Calculated properties

r2SCAN meta-GGA gives tetragonal Ti6InAlC2 (space group P4/mmm) a volume per atom of 15 Å³ per atom.
r²SCAN+D3(BJ) predicts that monoclinic LiAgGeS3 (space group P21) has a calculated minimum direct energy gap of 2.148 eV.
AM05 predicts that monoclinic GeSi2O6 (space group C2) (under biaxial strain of +1.5% in the (100) plane) (remark: doubtful) has a hole effective mass (harmonic mean over directions) of 3.823 mₑ.
rev-vdW-DF2 gives rhombohedral NiTiCl6 (space group R3) (under biaxial strain of +1.5% in the (0001) plane) a lattice parameter a of 6.070 Å, a length of lattice vector c of 17.00 Å, a crystallographic density D_x of 2.932 g cm⁻³, an average distance from each atom to its closest neighbor of 2.359 Å, a distance from titanium to the closest atom in its first coordination shell of 2.355 Å and a distance from Ti to its farthest first-shell neighbor of 2.357 Å.
DFT (PBE) gives hexagonal ZrN (space group P-6m2) an electronic DOS in a window of about ±0.4 eV centered on the Fermi energy of 0.600 states/eV per atom.
MACE-MPA-0 (machine-learned potential) predicts that trigonal Mg4SSeTe2 (space group P3m1) has a minimum optical phonon frequency ω_min at the Γ point (imaginary modes negative) of 31.99 cm⁻¹.
DFT (PBEsol) gives tetragonal WCu (space group P4/nmm) (under biaxial strain of -1.6% in the (100) plane) a volume per atom of 14 Å³ per atom.
GFN1-xTB (tight binding) gives hexagonal GaN (space group P-6m2) an E − E_WZ of 586.8 meV/atom.
r2SCAN meta-GGA gives a sheet of HfSnSe4 (same cell size and shape as HfSnS4) a minimum optical phonon frequency ω_min at the Γ point (imaginary modes negative) of 43.19 cm⁻¹.
HSE06 hybrid DFT predicts that a sheet of InB2N3 (+0.75% in-plane uniaxial strain perpendicular to the shortest lattice vector) has an electron affinity of 1.6 eV.
DFT-LDA gives InGa5N6 (space group P3m1) a calculated minimum direct energy gap of 1.011 eV.
r²SCAN+rVV10 predicts that Au4CuAl5 (space group P-6m2) (remark: doubtful: it includes the strain energy of another functional's geometry) has a ΔH_f of -0.2 eV/atom.
DFT (PBEsol) predicts that orthorhombic FeGe2 (space group Fmmm) ([100]–[001] shear strain: +4.5%) has a calculated band gap of 0.0 eV. Experimentally, unstrained FeGe2 (I4/mcm) has a band gap of 0 eV (metallic, no gap).
GW (G₀W₀@PBE) predicts that tetragonal ordered In0.5Ga0.5N (space group P-4m2) (under biaxial strain of -1% in the (001) plane) has a calculated minimum direct energy gap of 0.713 eV. As measured, In0.5Ga0.5N (alloy, wurtzite, P63mc) has a band gap of 1.75 eV (film, 295 K, optical absorption).
MS2 predicts that monoclinic ordered Sn0.5Si0.5O2 (space group C2) (+3% strain along the [001] axis, no transverse cell relaxation) (remark: doubtful) has a hole effective mass (harmonic mean over directions) of 6.345 mₑ.
DFT (PBEsol) gives monoclinic Cu4In3ScO8 (space group P2/m) a ΔH_f of -1.5 eV/atom.
rVV10 predicts that trigonal SnPtSe4 (space group P-3m1) has a volume per atom of 24 Å³ per atom.
PET-OMAD-S (machine-learned potential) gives tetragonal ordered Ni3Ge0.5Si0.5 (space group P4/mmm) (under biaxial strain of -1% in the (001) plane) a volume per atom of 11 Å³ per atom.
DFT (PBEsol) gives monoclinic ReTaAs3 (space group Cm) (under biaxial strain of +2% in the (100) plane) a lattice parameter a of 13.37 Å, a b lattice parameter of 3.344 Å, a length of lattice vector c of 9.791 Å, a crystallographic density D_x of 11.03 g cm⁻³, an average distance from each atom to its closest neighbor of 2.538 Å and a distance from tantalum to the closest atom in its first coordination shell of 2.543 Å.
GFN1-xTB (tight binding) gives 2H-WSe2 (ε_biax = +1% in the (0001) plane, all other strains zero) a calculated minimum direct energy gap of 1.830 eV. In experiments on unstrained WSe2 (2H, P63/mmc), the smallest direct gap is 1.71 eV (77 K, A exciton transition energy, exciton binding not added).
DFT (PBEsol) gives B2 FeAl (P = 5 GPa) a magnetization M of 0.3 μB per atom.
DFT-LDA gives trigonal ordered GaAs0.5Sb0.5 (space group P3m1) (remark: without LO-TO splitting) a highest Γ-point phonon frequency of 257 cm⁻¹.
PET-OMAD-S+D3(BJ) (machine-learned potential) gives orthorhombic W2MoSi6 (space group C222) (ε_biax = +1% in the (001) plane, all other strains zero) (remark: without LO-TO splitting) a highest Γ-point phonon frequency of 423 cm⁻¹.
HSE06@PBE gives NaPb2O6I (space group Fm-3m) a calculated minimum direct energy gap of 4.236 eV.
HSE06 hybrid DFT predicts that tetragonal BaTiO3 (P = 8 GPa) has a calculated band gap of 3.3 eV. Measurements on BaTiO3 (tetragonal, P4mm) at ambient pressure find a band gap of 3.2 eV (approximate).
PET-OMAD-S (machine-learned potential) gives rock salt SiC (space group Fm-3m) a total-energy difference E − E_R3m of 658.0 meV/atom.
r2SCAN meta-GGA gives tetragonal InAlPSb (space group P-4m2) a hole effective mass (harmonic mean over directions) of 0.173 mₑ.
DFT (PBE) predicts that hexagonal La2VMoN4 (space group P-6m2) (under biaxial strain of +2% in the (0001) plane) has an electronic DOS in a window of about ±0.2 eV centered on the Fermi energy of 0.440 states/eV per atom, an elastic strain energy of 6.417 meV/atom and an avg. in-plane stress (+ = tension) of 3.884 GPa.
DFT (PBEsol) gives TiNbGe4 (space group F222) an electronic DOS in a window of about ±0.2 eV centered on the Fermi energy of 0.357 states/eV per atom.
MACE-MPA-0 (machine-learned potential) gives tetragonal NaBiS2 (space group I41/amd) (uniaxially strained by -1.2% along [100]) an elastic strain energy of 1.217 meV/atom and a uniaxial stress (+ tensile, − compressive) of -1.374 GPa.
DFT (PBE) predicts that monoclinic Ni4Hg3Sn3 (space group P2/m) has a ΔH_f of 0.0 eV/atom.
DFT (PBE) gives trigonal ordered Hg0.5Cd0.5Se (space group P3m1) (P = 4 GPa) a minimum optical phonon frequency ω_min at the Γ point (imaginary modes negative) of 17.81 cm⁻¹.